With HSE06@PBE, we obtain for WO3 (space group Pm-3m) (+1% uniaxial strain along [001]) a calculated Eg^dir of 3.165 eV. When unstrained WO3 (P21/c) is measured, the smallest direct gap is 3.5 eV (direct optical gap, photoelectrochemical). Calculations on Ba2Zn3As2O2 (space group I4/mmm) with HSEsol yield a calculated Eg^dir of 1.079 eV. With GGA-PBEsol, we obtain for BiTa₃N₄O₄ (space group Cm, #8) a calculated Eg^dir of 1.329 eV. Calculations on zincblende gallium antimonide with PBE0 yield a calculated Eg^dir of 1.475 eV. Experimentally, it has a band gap of 0.8 eV (80 K, optical absorption edge). Calculations on WHfLi₂O₆ (space group R3, #146) (-3% strain applied along the [0001] axis) with HSE06@PBE yield a calculated Eg^dir of 5.037 eV. With HSE06@PBE, we obtain for Ga2AlSb3 (space group I-4m2) a calculated Eg^dir of 1.029 eV. Calculations on ordered Mo₀.₅W₀.₅O₃ (space group P4mm, #99) with HSE06@PBE yield a calculated Eg^dir of 1.815 eV. Calculations on ordered Mg₀.₆₂₅Cd₀.₃₇₅S (space group P222, #16) with HSE06@PBE yield a calculated Eg^dir of 3.412 eV. Calculations on SnTiSr₂S₆ (space group P-3m1, #164) with HSE06 yield a calculated Eg^dir of 1.074 eV. With HSEsol, we obtain for TiSiO4 (space group Cmmm) (+0.75% biaxial strain in the (001) plane) a calculated Eg^dir of 2.582 eV. Calculations on ordered Mg₀.₅Cd₀.₅Te (space group P3m1, #156) (-1.5% strain applied along the [11-20] axis) with PBE0@PBE yield a calculated Eg^dir of 2.886 eV. Calculations on ordered GaAs₀.₇₅P₀.₂₅ (space group Cm, #8) ((001) in-plane biaxial strain of -3%, no out-of-plane cell relaxation) with r²SCAN+D3(BJ) yield a calculated Eg^dir of 1.272 eV. In experiments on GaAs0.75P0.25 (alloy, F-43m), the band gap is 1.72 eV (film, photoluminescence).